First-principles data

| compound | symmetry | case | method | remark | result | lab value |
|---|---|---|---|---|---|---|
| zinc blende AlP | - | - | r2SCAN | - | cohesive energy per atom 4.24 eV per atom | cohesive energy = 4.21 eV per atom (zincblende) |
| galenobismutite (PbBi<sub>2</sub>S<sub>4</sub>) | - | - | HSE06 | it relaxed far from the starting structure | formation energy -0.41 eV per atom | - |
| Ru<sub>3</sub>Sn<sub>7</sub> | Im-3m, cubic | - | HSE06 | - | formation energy -0.27 eV per atom | - |
| cubic Laves phase TaCo<sub>2</sub> | - | - | LDA | - | m<sub>spin</sub>(Co) 0.00 Bohr magnetons | - |
| CdMoTeO<sub>6</sub> | P-42<sub>1</sub>m, tetragonal | - | PBE | - | unit-cell parameter a 5.346 Å; lattice parameter c 9.468 Å | a = 5.286 Å (tetragonal) |
| In6S7 | P21/m | - | BEEF-vdW | - | formation energy -0.54 eV per atom | - |
| inverse spinel CoGa<sub>2</sub>O<sub>4</sub> | Imma, orthorhombic | r2SCAN+U relaxed structure | TASK | - | calculated smallest valence-to-conduction band separation at the same k-point 1.12 eV | - |
| 2H-WSe2 | P63/mmc | - | SCAN | - | unit-cell parameter a 3.295 Å; lattice parameter c 13.575 Å | a = 3.28 Å |
| tetragonal BiOBr | P4/nmm, tetragonal | - | HSEsol | - | formation energy -1.16 eV per atom | formation enthalpy = -297 kJ/mol |
| C15 LuRh2 | Fd-3m | - | optB86b-vdW | - | net spin moment 0.00 μB per atom | - |
| α-MoO<sub>3</sub> | - | - | HSE06+D3 | D3 may have made this false; without LO-TO splitting | highest optical phonon frequency at Γ 1107 cm-1 | highest zone-centre phonon = 996 cm⁻¹ (298 K, b_u Mo-O stretch, infrared) |
| HoB2 | P6/mmm | - | optB86b-vdW | - | unit-cell parameter a 3.274 Å; lattice parameter c 3.821 Å | a = 3.273 Å (AlB2 type) |
| MgO | - | - | PET-OMATPES (a learned potential that was trained on r²SCAN), at its own relaxed structure and not DFT's | - | atomic volume 9.3 A^3/atom | volume = 9.28 Å³/atom (77 K, diffraction) |
| 312 MAX phase Ti<sub>3</sub>GeC<sub>2</sub> | - | - | PBEsol | - | shear modulus (isotropic average) 139 GPa; effective isotropic Young modulus Y 336 GPa; ν<sub>iso</sub> 0.206; elastic constant C<sub>11</sub> 379 GPa; elastic constant C<sub>12</sub> 99.2 GPa; elastic constant C<sub>13</sub> 102 GPa | shear modulus = 145 GPa (polycrystal, 298 K, resonant ultrasound spectroscopy), Young's modulus = 347 GPa (polycrystal, 298 K, resonant ultrasound spectroscopy), Poisson's ratio = 0.19 (300 K, ultrasonic pulse echo) |
| B2 HfCo | - | - | vdW-DF3-opt2 | - | atomic volume 15.2 A^3/atom | volume = 15.84 Å³/atom (diffraction) |
| zinc-blende InP | F-43m | - | B3LYP | - | K<sub>0</sub> 60 GPa | bulk modulus = 71 GPa (cubic) |
| BaV<sub>2</sub>O<sub>6</sub>·H<sub>2</sub>O | P2<sub>1</sub>2<sub>1</sub>2<sub>1</sub>, orthorhombic | - | r²SCANh | - | calculated E<sub>gap</sub> 4.49 eV | - |
| calcite (CaCO<sub>3</sub>) | - | r²SCAN-relaxed geometry | AFQMC | in a supercell of 10 atoms, carried to the infinite crystal by the RPA | atomic volume 12.2 A^3/atom | volume = 12.27 Å³/atom (diffraction) |
| Li<sub>2</sub>In<sub>2</sub>GeS<sub>6</sub> | Cc, monoclinic | r²SCAN-relaxed geometry | r²SCAN0 | - | calculated E<sub>gap</sub> 4.05 eV | band gap = 3.45 eV (powder) |
| monoclinic Cu<sub>2</sub>GeS<sub>3</sub> | Cc, monoclinic | - | PBEsol | - | unit-cell parameter a 6.383 Å; unit-cell edge length b 11.123 Å; lattice parameter c 6.416 Å; unit-cell angle β 109.22 deg | a = 5.3 Å (on the paper's own axes) |
| EuIrGe<sub>3</sub> | I4mm, tetragonal | - | BEEF-vdW | - | unit-cell parameter a 4.491 Å; lattice parameter c 10.165 Å | a = 4.43, c = 10.041 Å (tetragonal BaNiSn3-type, powder XRD) |
| ordered chalcopyrite ZnSnP<sub>2</sub> | - | - | r2SCAN | - | electronic part of the relative permittivity (ε<sub>el</sub>) 10.5 | electronic permittivity = 8.08 (chalcopyrite, 300 K) |
| K<sub>2</sub>Mo<sub>2</sub>O<sub>7</sub> | P-1, triclinic | - | HSE06 | - | unit-cell parameter a 7.026 Å; unit-cell edge length b 7.307 Å; lattice parameter c 7.654 Å; interaxial angle alpha 81.43 deg; unit-cell angle β 69.43 deg; γ 86.23 deg | - |
| ScCl<sub>3</sub> | R-3, rhombohedral | - | optB88-vdW | - | atomic volume 25.6 A^3/atom | volume = 26.11 Å³/atom (293 K, diffraction) |
| 1:2 ordered perovskite Ba<sub>3</sub>MgTa<sub>2</sub>O<sub>9</sub> | - | - | HSE06 | - | calculated smallest valence-to-conduction band separation at the same k-point 5.11 eV | - |
| HoMnO3 | P63cm | - | r²SCAN0 | 4f moments left out | net spin moment 0.27 μB per atom | - |
| tetragonal NaBH<sub>4</sub> | P4<sub>2</sub>/nmc, tetragonal | - | BEEF-vdW | - | atomic volume 9.4 A^3/atom | - |
| LiGaSe<sub>2</sub> | Pna2<sub>1</sub>, orthorhombic | - | HSE06 | - | formation energy -1.04 eV per atom | - |
| Rb<sub>2</sub>CO<sub>3</sub> | P2<sub>1</sub>/c, monoclinic | - | rev-vdW-DF2 | - | formation energy -1.86 eV per atom | formation enthalpy = -269.6 kcal/mol (298 K) |
| spinel Ag<sub>2</sub>MoO<sub>4</sub> | - | - | r2SCAN | - | maximum Gamma-point phonon wavenumber with the LO-TO correction 868 cm-1 | - |
| zinc-blende ZnS | F-43m | - | B3LYP | - | unit-cell parameter a 5.496 Å | a = 5.408 Å (zincblende, 300 K) |
| alpha-CoI<sub>2</sub> | P-3m1, trigonal | - | PBE | - | formation energy -0.01 eV per atom | formation enthalpy = -88.7 kJ/mol, or -0.306 eV/atom (298 K) |